DFT results

We ran MACE-MPA-0 (machine-learned potential) on MgZnPI in Pmm2 and found that its volume per atom is 28.7 Å³ per atom.
When Al5Au4 in P-1, #2 is calculated with GGA-PBEsol, the volume per atom is 16.2 Å³ per atom.
We ran HSE06+D3 on La2SnBr2 in R-3m (on the lattice of La2SnI2) and found that its theoretical lowest direct bandgap is 1.004 eV.
We ran BEEF-vdW on Cu3In2 in P-3m1, #164 and found that its electronic DOS in a window of about ±0.2 eV centered on the Fermi energy is 0.243 states/eV per atom.
We ran SG4 on K2SiS3 in C2/m and found that its volume per atom is 27.2 Å³ per atom.
We ran BEEF-vdW on ordered Sr1.5Ca1.5Zn in Pmmm, #47 and found that its theoretical electronic band gap is 0.00 eV.
When Bi2Ca5O2 in P4/mmm, #123 ((001) in-plane biaxial strain of +3.6%, no out-of-plane cell relaxation) is calculated with RS-DDH, the theoretical electronic band gap is 1.44 eV.
We ran HSE12 on PuZn2 in Fd-3m, #227 and found that its volume per atom is 19.5 Å³ per atom. In experiments on PuZn2 (Fd-3m), the volume is 19.47 Å³/atom (diffraction).
We ran r²SCAN on B2 RuAl in Pm-3m and found that its a is 2.982 Å, its mass per unit volume is 8.017 g/cc, its average nearest-neighbour interatomic distance is 2.583 Å, its smallest first-neighbour distance of ruthenium is 2.583 Å and its distance from ruthenium to the furthest atom in its first coordination sphere is 2.583 Å. Measurements on RuAl (Pm-3m) find a = 2.992 Å (diffraction) and a density of 7.95 g/cm³ (B2).
When FeGaMo in I4mm, #107 is calculated with r²SCAN (remark: doubtful), the volume per atom is 13.0 Å³ per atom.
When Mn3Pb in Pm-3m is calculated with PET-OMat-S (machine-learned potential) (remark: not the ground state), the Hill-averaged shear modulus G_H is 36.60 GPa, the VRH-averaged elastic modulus E is 82.40 GPa, the elastic constant C11 is 66.39 GPa, the elastic constant C12 is 21.86 GPa, the elastic constant C44 is 51.06 GPa and the Poisson's ratio from the Hill-averaged bulk and shear moduli is 0.126.
We ran r²SCAN on Gd2CN2O2 in P-3m1 (+0.8% biaxial strain in the (0001) plane) and found that its largest local spin magnetic moment μ_spin is 6.753 Bohr magnetons, its ΔE vs. the undeformed cell is 0.942 meV per atom and its average in-plane normal stress (+ tensile, − compressive) is 1.602 GPa.